DFT (r2SCAN) predicts that rhombohedral Sc4Co2IrCu (R-3m) has a K_0 of 109 GPa.
DFT (r2SCAN) predicts that monoclinic DyMoO4F (P21/c) has a K_0 of 94 GPa.
DFT (r2SCAN) gives TiMn (Pm-3m) a K_0 of 85 GPa.
DFT (r2SCAN) gives triclinic AgSnF6 (P-1) a K_0 of 23 GPa.
DFT (r2SCAN) predicts that orthorhombic YNiAl4 (Cmcm) has a K_0 of 100 GPa.
DFT (r2SCAN) predicts that CaY7 (Fm-3m) has a K_0 of 36 GPa.
DFT (r2SCAN) predicts that orthorhombic potassium metaplumbate (Cmc21) has a K_0 of 45 GPa.
DFT (r2SCAN) gives tetragonal Mg2CoAuN (P4/mmm) a K_0 of 118 GPa.
r2SCAN+rVV10 gives triclinic AgP15 (P-1) a K_0 of 31 GPa.
r2SCAN+U gives rhombohedral GaCrV2O6 (R3) a K_0 of 228 GPa.
DFT (r2SCAN) gives MnAu (P4/mmm) a K_0 of 122 GPa.
r2SCAN+U predicts that monoclinic Y2CoMnO6 (P21/c) has a K_0 of 190 GPa.
r2SCAN+rVV10 predicts that tetragonal Eu4Sb2O (I4/mmm) has a K_0 of 51 GPa.
DFT (r2SCAN) gives Sr3Ag3Al (C2/m) a K_0 of 34 GPa.
Experiment gives SrWO4 (scheelite, I41/a) a bulk modulus of 63 GPa (powder, ADXRD in diamond-anvil cell). DFT (r2SCAN) predicts that monoclinic strontium tungsten oxide (P21/c) has a K_0 of 54 GPa.
In experiments on BaCuO2 (Im-3m), the bulk modulus is 114 GPa. DFT (r2SCAN) gives orthorhombic barium cuprate (Cmcm) a K_0 of 88 GPa.
DFT (r2SCAN) gives trigonal Y2CuGa3 (P3m1) a K_0 of 83 GPa.
DFT (r2SCAN) predicts that orthorhombic YIrSi2 (Cmcm) has a K_0 of 142 GPa.
DFT (r2SCAN) predicts that tetragonal W2AlB2 (P4/mbm) has a K_0 of 304 GPa.
DFT (r2SCAN) gives tetragonal Tb2Ni2In (P4/mbm) a K_0 of 88 GPa.
r2SCAN+rVV10 predicts that LaYSbAs (R3m) has a K_0 of 68 GPa.
DFT (r2SCAN) predicts that tetragonal ErNi4P2 (P42/mnm) has a K_0 of 187 GPa.
DFT (r2SCAN) gives ZrNi9Sb2 (P4/mmm) a K_0 of 187 GPa.
DFT (r2SCAN) gives trigonal MgSbAsO6 (P-31c) a K_0 of 139 GPa.
DFT (r2SCAN) predicts that orthorhombic Cr2SeS2 (Immm) has a K_0 of 80 GPa.
DFT (r2SCAN) gives orthorhombic Y4AlSi3 (Pmm2) a K_0 of 86 GPa.
DFT (r2SCAN) gives orthorhombic SrPdCd2 (Cmcm) a K_0 of 50 GPa.
r2SCAN+rVV10 gives orthorhombic Y4CTe3 (Cmmm) a K_0 of 74 GPa.
DFT (r2SCAN) gives CrPd6Ga (P4/mmm) a K_0 of 172 GPa.
r2SCAN+rVV10 predicts that W3MoTe6Se2 (P3m1) has a K_0 of 43 GPa.
DFT (r2SCAN) gives orthorhombic VMo2Si (Ama2) a K_0 of 249 GPa.
r2SCAN+rVV10 gives orthorhombic ordered CdSe0.75S0.25 (Pmn21) a K_0 of 56 GPa.